Simulation summary

## orthorhombic CoSn4Y (space group Cmmm)
GGA-PBE results
lattice constant a: 4.386 Å
lattice constant b: 29.02 Å
lattice constant c: 4.407 Å

## Ni2CoSn (space group Fm-3m)
optB88-vdW results
formation energy: 0.08 eV/atom

## trigonal ordered Cd0.5Zn0.5Se (space group P3m1), (0001) in-plane biaxial strain of +0.5%
WC results
volume: 25.8 Å³/atom

## orthorhombic CoFe3Ni7Pd (space group Pmm2), (001) in-plane biaxial strain of +1.5%
EAM (force field) results
energy relative to the unstrained cell: 1.880 meV/atom
mean in-plane stress, positive in tension: 1.607 GPa

## trigonal Mo2NbS8Ti (space group P3m1), uniaxial strain ∥ [1-100]: -3%
DFT-LDA results
calculated band gap: 0.00 eV

## tetragonal ordered Ga2P0.5Sb0.5Bi (space group I-42m), at 1 gigapascals
GGA-PBE results
volume: 28.9 Å³/atom

## triclinic ordered AgMg0.5Hg0.5AsS3 (space group P1)
PET-OMat-S (machine-learned potential) results
lowest optical phonon at the zone centre (negative if imaginary): 27.50 cm⁻¹

## Fe4N (space group P-43m)
GGA-PBE results
net magnetic moment: 1.78 μB/atom
experiment: Fe4N (γ', Pm-3m): saturation moment per atom 1.76 μB (low temperature)

## tetragonal Mo3Ni2Si10 (space group I4/mmm)
PET-OMat-S (machine-learned potential) results
volume: 14.7 Å³/atom

## K4I3Cl (space group Pm-3m)
PET-MAD-S 1.6+D3(BJ) (machine-learned potential) results
volume: 40.1 Å³/atom

## BaMnSb2 (space group I4/mmm), -1.2% biaxial strain in the (100) plane
DFT-LDA results
largest spin moment on one atom: 3.787 μB
experiment: BaMnSb2 (I4/mmm): ordered moment 3.95 μB (for Mn, at 4 K, by neutron diffraction, on a single crystal)

## InGaP2 (space group P3m1)
revPBE+D3(BJ) results
volume: 22.4 Å³/atom

## trigonal MgPb2Se3 (space group P-3m1)
GGA-PBE results
bulk modulus: 51 GPa

## tetragonal Al3CuPt (space group I4mm)
r²SCAN results
density of states within about 0.2 eV of the Fermi level: 0.278 states/eV per atom

## monoclinic O7ScSi2Y (space group C2), (100) in-plane biaxial strain of -0.8%
GGA-PBEsol results
energy relative to the unstrained cell: 1.021 meV/atom
mean in-plane stress, positive in tension: -1.534 GPa

## rhombohedral ordered In0.5Al0.5Sb (space group R3m)
MACE-MPA-0 (machine-learned potential) results
remark: without LO-TO splitting
highest zone-center phonon frequency: 289 cm-1